{"compound": "Co2B2O5", "space_group": "P-1", "system": "F substituting for O (site 5 of 5), 1 in 20", "method": "r2SCANh", "calculated maximum gap around the Fermi energy [eV]": 1.691, "calculated ε(lowest unoccupied) − ε(highest occupied) [eV]": 1.691, "net magnetic moment of the simulation cell (spin only) [μB]": 23, "highest spin moment of any atom [μB]": 2.688}
{"compound": "O4TiZn2", "space_group": "P4322, #95", "method": "r2SCANh", "calculated maximum gap around the Fermi energy [eV]": 3.796, "calculated ε(lowest unoccupied) − ε(highest occupied) [eV]": 3.796, "experimental value": "O4TiZn2 (cubic inverse spinel, Fd-3m): optical gap = 3.44 eV (direct Tauc plot, phase assigned within multiphase powder, diffuse reflectance Tauc plot)"}
{"compound": "BiCaMg2P", "space_group": "P3m1, #156", "method": "vdW-DF2", "calculated maximum gap around the Fermi energy [eV]": 0.772, "calculated ε(lowest unoccupied) − ε(highest occupied) [eV]": 0.772}
{"compound": "Bi2InSb3Te9", "space_group": "P3m1, #156", "system": "Cd_{Bi} center (site 1 of 2), 1 out of 6", "method": "r2SCAN+D3(BJ)", "calculated maximum gap around the Fermi energy [eV]": 0.258, "calculated ε(lowest unoccupied) − ε(highest occupied) [eV]": 0.000}
{"compound": "filled skutterudite P12Ru4Th", "system": "As_{P} center, 1 out of 24", "method": "HSE06", "calculated maximum gap around the Fermi energy [eV]": 0.352, "calculated ε(lowest unoccupied) − ε(highest occupied) [eV]": 0.352}
{"compound": "FeKMo2O8", "space_group": "P-3m1, #164", "system": "neutral K_{i} center, periodic cell with 36 atoms", "method": "HSE12s", "calculated maximum gap around the Fermi energy [eV]": 3.938, "calculated ε(lowest unoccupied) − ε(highest occupied) [eV]": 0.000, "net magnetic moment of the simulation cell (spin only) [μB]": 14, "highest spin moment of any atom [μB]": 4.149}
{"compound": "CaN2Si", "space_group": "Pna21, #33", "system": "Ge_{N} center (site 2 of 2), 1 out of 16", "method": "HSE06", "calculated maximum gap around the Fermi energy [eV]": 1.511, "calculated ε(lowest unoccupied) − ε(highest occupied) [eV]": 1.420, "net magnetic moment of the simulation cell (spin only) [μB]": 1, "highest spin moment of any atom [μB]": 0.263, "experimental value": "undoped CaN2Si (Pbca): optical gap = 4.5 eV (at an unstated temperature, by diffuse reflectance)"}
{"compound": "CdSe", "space_group": "R3m", "system": "neutral Li interstitial, 24-atom cell", "method": "HSE06", "calculated maximum gap around the Fermi energy [eV]": 1.392, "calculated ε(lowest unoccupied) − ε(highest occupied) [eV]": 0.000, "experimental value": "undoped CdSe (phase not stated): band gap = 1.7 eV (bulk macrocrystals)"}
{"compound": "Ga7PAs4Sb2", "space_group": "Imm2", "system": "N substituting for As (site 4 of 4), 1 in 8", "method": "HSE06", "calculated maximum gap around the Fermi energy [eV]": 0.558, "calculated ε(lowest unoccupied) − ε(highest occupied) [eV]": 0.558}
{"compound": "La2YLu3O9", "space_group": "P3m1", "system": "Sr substituting for Lu (site 2 of 3), 1 in 9", "method": "PBEsol", "calculated maximum gap around the Fermi energy [eV]": 3.882, "calculated ε(lowest unoccupied) − ε(highest occupied) [eV]": 0.000}
{"compound": "monoclinic LaO4Ta", "system": "Cd_{La} center, 1 out of 4", "method": "GW (G₀W₀@r2SCAN)", "calculated maximum gap around the Fermi energy [eV]": 3.402, "calculated ε(lowest unoccupied) − ε(highest occupied) [eV]": 1.716}
{"compound": "BiSeI", "space_group": "Pnma", "system": "Te substituting for I, 1 in 8", "method": "LDA", "calculated maximum gap around the Fermi energy [eV]": 0.806, "calculated ε(lowest unoccupied) − ε(highest occupied) [eV]": 0.162, "experimental value": "undoped BiSeI (Pnma): band gap = 1.31 eV (single crystal, optical measurement)"}
{"compound": "Lu3TaO7", "space_group": "C2221", "system": "Pb substituting for Lu (7-fold site), 1 in 12", "method": "DD-RSH-CAM", "remark": "doubtful", "calculated maximum gap around the Fermi energy [eV]": 2.345}
{"compound": "Cd3Mg3S4Te2", "space_group": "P3m1, #156", "system": "As_{Te} center (next to 3 Cd and 1 Mg), 1 out of 8", "method": "B3LYP", "remark": "doubtful", "calculated maximum gap around the Fermi energy [eV]": 0.517, "net magnetic moment of the simulation cell (spin only) [μB]": 0.000, "highest spin moment of any atom [μB]": 0.000}
{"compound": "Ga6Al15SiP20", "space_group": "Cm", "method": "HSE06", "calculated maximum gap around the Fermi energy [eV]": 1.766, "calculated ε(lowest unoccupied) − ε(highest occupied) [eV]": 0.000}
{"compound": "ordered Ba0.5Sr0.5AgP", "space_group": "P-3m1, #164", "system": "neutral v_{Sr} center, periodic cell with 24 atoms", "method": "HSE06", "calculated maximum gap around the Fermi energy [eV]": 0.733, "calculated ε(lowest unoccupied) − ε(highest occupied) [eV]": 0.000}
{"compound": "N2Sc4Te3", "space_group": "Pnma, #62", "system": "P_{Te} center (4-fold site), 1 out of 12", "method": "HSE06", "calculated maximum gap around the Fermi energy [eV]": 1.583, "calculated ε(lowest unoccupied) − ε(highest occupied) [eV]": 0.000}
{"compound": "BiO4Ta", "space_group": "Pnc2, #30", "system": "neutral Bi_{Ta} center, periodic cell with 24 atoms", "method": "LDA", "remark": "doubtful", "calculated maximum gap around the Fermi energy [eV]": 1.350, "experimental value": "undoped BiO4Ta (P-1): band gap = 2.77 eV (powder, UV-visible diffuse reflectance)"}
{"compound": "thortveitite-type Ge2O7Sc2", "system": "Si_{Ge} center, 1 out of 6", "method": "r²SCAN", "calculated maximum gap around the Fermi energy [eV]": 5.058, "calculated ε(lowest unoccupied) − ε(highest occupied) [eV]": 5.058}
{"compound": "Hg2S3Se3Zn4", "space_group": "P3m1, #156", "system": "Bi_{Hg} center (site 2 of 2), 1 out of 8", "method": "r²SCAN", "calculated maximum gap around the Fermi energy [eV]": 0.904, "calculated ε(lowest unoccupied) − ε(highest occupied) [eV]": 0.000}
{"compound": "BaCaS3Zn", "space_group": "Cmcm, #63", "system": "Hg_{Zn} center, 1 out of 6", "method": "HSE06", "calculated maximum gap around the Fermi energy [eV]": 3.116, "calculated ε(lowest unoccupied) − ε(highest occupied) [eV]": 3.116}
{"compound": "O4Sr2Zr", "space_group": "Pbam, #55", "method": "HSE06", "calculated maximum gap around the Fermi energy [eV]": 5.152, "calculated ε(lowest unoccupied) − ε(highest occupied) [eV]": 5.152}
{"compound": "CdS3Zn2", "space_group": "Cm, #8", "system": "neutral v_{S} center (site 6 of 6), periodic cell with 36 atoms", "method": "PBEsol", "calculated maximum gap around the Fermi energy [eV]": 2.013, "calculated ε(lowest unoccupied) − ε(highest occupied) [eV]": 2.013}
{"compound": "AsCa4ClS2", "space_group": "I4/mmm, #139", "system": "Si_{As} center, 1 out of 4", "method": "B3PW91", "remark": "doubtful: the run may have ended in a false, metastable or unconverged electronic or spin state", "calculated maximum gap around the Fermi energy [eV]": 1.212, "calculated ε(lowest unoccupied) − ε(highest occupied) [eV]": 0.000, "highest spin moment of any atom [μB]": 0.224}
{"compound": "ordered BaSe1.5S0.5", "space_group": "P1, #1", "system": "neutral v_{Ba} center (site 2 of 2), periodic cell with 36 atoms", "method": "r2SCAN+SOC", "calculated maximum gap around the Fermi energy [eV]": 1.102, "calculated ε(lowest unoccupied) − ε(highest occupied) [eV]": 0.000}
{"compound": "Bi2GeTe4", "space_group": "R-3m, #166", "system": "Y_{Bi} center, 25% Y doping", "method": "r²SCAN", "calculated maximum gap around the Fermi energy [eV]": 0.842, "calculated ε(lowest unoccupied) − ε(highest occupied) [eV]": 0.842, "experimental value": "undoped Bi2GeTe4 (R-3m): band gap = 0.18 eV"}
{"compound": "rock-salt AgBr", "space_group": "Fm-3m", "system": "neutral Br vacancy, 32-atom cell", "method": "r²SCAN", "calculated maximum gap around the Fermi energy [eV]": 1.631, "calculated ε(lowest unoccupied) − ε(highest occupied) [eV]": 0.000, "experimental value": "undoped AgBr (Fm-3m): band gap = 2.6 eV"}
{"compound": "fergusonite YNbO4", "space_group": "C2/c", "system": "K substituting for Y, 1 in 4", "method": "r2SCAN0", "calculated maximum gap around the Fermi energy [eV]": 2.333, "net magnetic moment of the simulation cell (spin only) [μB]": 2, "highest spin moment of any atom [μB]": 0.526, "experimental value": "undoped YNbO4 (C2/c): optical gap = 4.3 eV (luminescence excitation spectrum)"}
{"compound": "Cs2LiBiCl6", "space_group": "Fm-3m", "system": "Pb substituting for Bi, 1 in 4", "method": "vdW-DF3-opt2", "calculated maximum gap around the Fermi energy [eV]": 2.943, "calculated ε(lowest unoccupied) − ε(highest occupied) [eV]": 0.000}
{"compound": "LaAlO3", "space_group": "Imma", "system": "In substituting for Al, 1 in 12", "method": "HSE12s", "calculated maximum gap around the Fermi energy [eV]": 5.498, "calculated ε(lowest unoccupied) − ε(highest occupied) [eV]": 5.498, "experimental value": "undoped LaAlO3 (perovskite, R-3c): band gap = 5.6 eV"}
{"compound": "Mg2Hg3Zn2Te7", "space_group": "Cm", "system": "Sb substituting for Te (site 5 of 7), 14.3% Sb", "method": "HSE06", "calculated maximum gap around the Fermi energy [eV]": 0.292, "calculated ε(lowest unoccupied) − ε(highest occupied) [eV]": 0.000}
{"compound": "ordered Mg0.5Cd0.5Se0.75Te0.25", "space_group": "Cm, #8", "system": "Hg_{Cd} center (next to 4 Se), 1 out of 8", "method": "DD-RSH-CAM", "calculated maximum gap around the Fermi energy [eV]": 2.294, "calculated ε(lowest unoccupied) − ε(highest occupied) [eV]": 2.294}